| Compound | Symmetry | System | Functional | Remark | Result | measured |
|---|---|---|---|---|---|---|
| rhombohedral BiFeO3 | R3c | - | PBE | - | highest spin moment of any atom 3.703 μ_B | ordered moment 3.9 μB (for Fe, give or take 0.2, including the spin that spreads onto neighbouring oxygen, at 5 K, by inelastic neutron scattering, on a single crystal) |
| NiClI | - | 2D slab | r2SCAN | - | highest spin moment of any atom 1.441 μ_B | - |
| FeAl2O4 | I41/amd | - | r2SCAN | - | highest spin moment of any atom 3.570 μ_B | - |
| MnNbS4 | Amm2 | +1.6% biaxial strain in the (100) plane | rev-vdW-DF2 | - | highest spin moment of any atom 2.492 μ_B; average in-plane stress (tensile positive) 2.611 GPa | - |
| Ti3VO8 | Cm | - | r2SCAN | - | highest spin moment of any atom 0.754 μ_B | - |
| MnPS3 | - | 2D slab | PBEsol | not the ground state | highest spin moment of any atom 3.905 μ_B | - |
| KVW2O8 | Imma | - | PBE+U | - | highest spin moment of any atom 1.850 μ_B | - |
| HgMnTe2 | Cm | - | WC | - | highest spin moment of any atom 4.098 μ_B | - |
| TlMnGe2O6 | C2/c | - | PBE+U | - | highest spin moment of any atom 3.960 μ_B | - |
| Ca3RhFeO6 | R-3c | - | PBE+U | - | highest spin moment of any atom 4.190 μ_B | - |
| Cs2V2O3F2 | C2/m | - | PBE+U | - | highest spin moment of any atom 1.840 μ_B | - |
| Ba2CoTl2O6 | Cm | - | PBE+U | - | highest spin moment of any atom 2.560 μ_B | - |
| CuPbF6 | P-1 | - | HSEsol | - | highest spin moment of any atom 0.852 μ_B | - |
| MgP2TiS6 | C2 | keeping the MgP2TiSe6 lattice | PBE+D3(BJ) | - | highest spin moment of any atom 1.216 μ_B | - |
| Mn2PCl | P-6m2 | - | HSE06 | - | highest spin moment of any atom 4.113 μ_B | - |
| corundum V2O3 | R-3c | strained +1.5% in shear between [0001] and [1-100] | PBEsol | - | highest spin moment of any atom 1.018 μ_B; energy difference ΔE with respect to the unstrained lattice 1.080 meV/atom; τ 2.478 GPa | unstrained V2O3 (R-3c): ordered moment 1.2 μB (for V) |
| KNi2In9 | P6/mmm | - | PBE | - | highest spin moment of any atom 0.000 μ_B | - |
| NaNiSbO4 | Imma | - | PBE+U | - | highest spin moment of any atom 1.780 μ_B | - |
| Ag2Cr5Ge4O14 | P1 | - | r2SCAN | - | highest spin moment of any atom 3.670 μ_B | - |
| Bi2FeAlO6 | P4/mmm | - | PW91 | doubtful | highest spin moment of any atom 2.245 μ_B | - |
| FeZnC2O6 | P-1 | - | r2SCAN | - | highest spin moment of any atom 3.670 μ_B | - |
| Na2MgMn3O8 | R-3m | - | LDA | - | highest spin moment of any atom 2.630 μ_B | - |
| chromite (FeCr2O4) | - | biaxial ε_∥ = -1%, (001) plane | PBEsol | - | highest spin moment of any atom 3.000 μ_B; energy difference ΔE with respect to the unstrained lattice 1.543 meV/atom; average in-plane stress (tensile positive) -2.485 GPa | - |
| BaScVO4 | Cmcm | - | r2SCAN | - | highest spin moment of any atom 1.650 μ_B | - |